DFT results

Q: What does SCAN give for an ultrathin sheet of S2 Se2 Sn1 Zr1 (biaxial strain ε∥ = +3%)?
A: The calculated lowest direct band-gap energy E_dir is 0.669 eV.

Q: What does GW (G0W0@PBE) give for zinc-blende ZnO (+1.5% equibiaxial strain in (111))?
A: The calculated lowest direct band-gap energy E_dir is 1.571 eV.
Experiment gives unstrained ZnO (zinc blende, F-43m) a band gap of 3.27 eV.

Task: estimate the HSE06@PBE result for CdZn3Te4 (space group Amm2) (+0.8% uniaxial strain along [001]).
Answer: calculated lowest direct band-gap energy E_dir 1.603 eV

Q: What does PBEsol give for Br1 Ca1 Cs1 I2 (space group Pmmm, orthorhombic) (+2% equibiaxial strain in (001))?
A: The calculated lowest direct band-gap energy E_dir is 3.416 eV.

Q: What does HSE06@PBE give for Al1 B2 Ga1 N4 (space group P3m1, trigonal)?
A: The calculated lowest direct band-gap energy E_dir is 1.752 eV.

Task: estimate the LDA result for ordered GaP₀.₅As₀.₅ (space group Pmc2₁, orthorhombic) (ε_[010] = +2.4%, uniaxial).
Answer: calculated lowest direct band-gap energy E_dir 0.405 eV
In experiments on GaP0.5As0.5 (alloy, F-43m), the smallest direct gap is 2.04 eV (polycrystal, 1e+17 carriers per cm³, 300 K, electroreflectance).

Q: What does PBEsol give for GaScN2 (space group P-4m2)?
A: The calculated lowest direct band-gap energy E_dir is 2.758 eV.

Q: What does HSE06 give for Al2 N3 Y1 (space group Immm, orthorhombic)?
A: The calculated lowest direct band-gap energy E_dir is 3.248 eV.

Q: What does SCAN give for ordered Ga₀.₄Al₀.₆P (space group I-4m2, tetragonal) (at 1.5 gigapascals)?
A: The calculated lowest direct band-gap energy E_dir is 1.864 eV.

Q: What does GW (G0W0@PBE) give for rutile-type SiO₂ ([110], [001] shear strain component = +2.25%)?
A: The calculated lowest direct band-gap energy E_dir is 7.844 eV.
In the lab, unstrained SiO2 (P42/mnm) shows an optical gap of 8.75 eV (single crystal, 290 K, optical absorption threshold).

Task: estimate the HSE06 result for an ultrathin sheet of Pt1 S2 (biaxial strain ε∥ = +2%).
Answer: calculated lowest direct band-gap energy E_dir 2.551 eV

Q: What does GLLB-SC give for Hf1 O6 Sn1 Sr2 (space group I4/m, tetragonal)?
A: The calculated lowest direct band-gap energy E_dir is 7.215 eV.